DFT results

When the (110) surface of InSb (F-43m) is measured, the ionisation energy is 4.77 eV (single crystal, (110) face, photoelectric threshold). GGA-PBE predicts that the (110) face of InSb-I (7.0 Å thick film) has an ionization potential of 4.60 eV. GGA-PBE gives a neutral Cu interstitial in NaTlO2 (space group R-3m) (28-atom cell, from the pure elements) a formation energy of 1.96 eV. Measurements on ScRu (Pm-3m) find a volume of 16.43 Å³/atom (diffraction). GGA-PBEsol gives B2 ScRu (space group Pm-3m) a volume of 15.9 Å³/atom. r²SCAN predicts that a neutral tungsten monovacancy (V_W) (next to 5 S and 1 Se) in a sheet of W2MoS5Se (supercell of 27 atoms) (remark: doubtful) has an ionization potential of 5.75 eV.